{"formula": "TiAlCu2", "sg": "P4mm", "case": "constrained to the TiCoCu2 lattice", "xc": "PBEsol", "average distance from each atom to its closest neighbor [angstrom]": 2.461, "mean distance d_avg of the 10 nearest atoms from the Al site [angstrom]": 2.562}
{"formula": "BaEuAl8", "sg": "Cmmm", "xc": "MACE-MPA-0 (machine-learned potential)", "formation enthalpy [eV atom⁻¹]": -0.2}
{"formula": "iron palladium", "sg": "R-3m", "xc": "PBE", "net spin moment [Bohr magnetons per atom]": 1.6, "measured": "Fe0.5Pd0.5 (alloy, Fm-3m): saturation moment per atom = 1.586 μB"}
{"formula": "tetragonal pentatantalum trisilicide", "xc": "rev-vdW-DF2", "remark": "doubtful: it includes the strain energy of another functional's geometry", "formation enthalpy [eV atom⁻¹]": -0.6, "measured": "formation enthalpy = -76 kcal/mol (298 K)"}
{"formula": "Mo3ReS8", "sg": "P-6m2", "xc": "GFN1-xTB (tight binding)", "remark": "doubtful: it relaxed to a cell whose proportions differ from the given one's by over 8%", "density of states N(E) averaged over approximately E_F ± 0.4 eV [states/eV per atom]": 0.203, "VRH shear modulus G [GPa]": 18.79, "polycrystalline Young's modulus (Hill) [GPa]": 50.46, "elastic stiffness c11 [GPa]": 134.7, "elastic stiffness c12 [GPa]": 61.20, "elastic stiffness c13 [GPa]": 11.90}
{"formula": "Fe8Co7Ni", "sg": "P4/mmm", "case": "-1% equibiaxial strain in (001)", "xc": "PBE", "unit-cell edge length a [angstrom]": 2.818, "length of lattice vector c [angstrom]": 22.98, "density ρ [g/cm³]": 8.354, "average distance from each atom to its closest neighbor [angstrom]": 2.454, "d_min(Co–first shell) [angstrom]": 2.446, "maximum distance from Co to its first-shell neighbors [angstrom]": 2.456}
{"formula": "Bi4S3Te3", "sg": "Cm", "case": "under biaxial strain of +2.4% in the (100) plane, other dimensions fixed", "xc": "LDA", "electron band mass [m_0]": 0.32}
{"formula": "Sc2ZnSn", "sg": "P4/mmm", "xc": "SevenNet-l3i5 (machine-learned potential)", "remark": "doubtful: it relaxed to a cell whose proportions differ from the given one's by over 8%", "lowest q = 0 optical phonon frequency ν_opt (minus sign if imaginary) [cm^-1]": 73.45}
{"formula": "HfTa2C2Si", "sg": "P-3m1", "case": "at 5 GPa", "xc": "vdW-DF-cx", "density of states N(E) averaged over approximately E_F ± 0.2 eV [states/eV per atom]": 0.573}
{"formula": "SnGeS2Se2", "sg": "Pm", "case": "+1.6% uniaxial deformation along [001]", "xc": "PBE+D3(BJ)", "remark": "without LO-TO splitting", "top zone-centre optical mode [cm^-1]": 324}
{"formula": "Hg3S2Te", "sg": "P3m1", "xc": "SevenNet-0 (machine-learned potential)", "VRH shear modulus G [GPa]": 8.84, "polycrystalline Young's modulus (Hill) [GPa]": 24.69, "elastic stiffness c11 [GPa]": 52.13, "elastic stiffness c12 [GPa]": 31.01, "elastic stiffness c13 [GPa]": 31.78, "elastic stiffness c33 [GPa]": 68.15}
{"formula": "zirconium titanate", "sg": "Pmn21", "case": "shear strain of +4.5% between the [100] and [010] directions", "xc": "HSE06+D3(BJ)", "theoretical lowest direct bandgap [eV]": 5.050, "measured": "unstrained ZrTiO4 (alloy, Pbcn): band gap = 3.65 eV (diffuse reflectance at room temperature)"}
{"formula": "SnSi3O8", "sg": "C2", "xc": "PBEsol", "remark": "doubtful", "reciprocal of the direction-averaged inverse hole effective mass [m_0]": 4.180}
{"formula": "Mo2CoNiP2", "sg": "P-62m", "case": "at 6 GPa", "xc": "PBE", "unit-cell edge length a [angstrom]": 5.767, "length of lattice vector c [angstrom]": 7.494, "density ρ [g/cm³]": 8.572, "average distance from each atom to its closest neighbor [angstrom]": 2.271, "d_min(Ni–first shell) [angstrom]": 2.200, "maximum distance from Ni to its first-shell neighbors [angstrom]": 2.800}
{"formula": "MnFeCo6", "sg": "Fm-3m", "xc": "PBE", "mean atomic volume [Å3/atom]": 11}
{"formula": "TaWN2", "sg": "P3m1", "case": "-0.8% equibiaxial strain in (0001)", "xc": "PBEsol", "mean atomic volume [Å3/atom]": 12}